DFT results

compound  space group  method  remark  heat of formation [eV atom⁻¹]  experiment
AlPt  C2/m  r²SCAN+rVV10  -  -1.02  AlPt (P213): formation enthalpy = -199.9 kJ/mol, or -1.036 eV/atom (quoted from the de Boer and Pretorius compilations)
MgPb2Se3  P-3m1  rMS-RPBEl  doubtful: it includes the strain energy of another functional's geometry  -0.68  -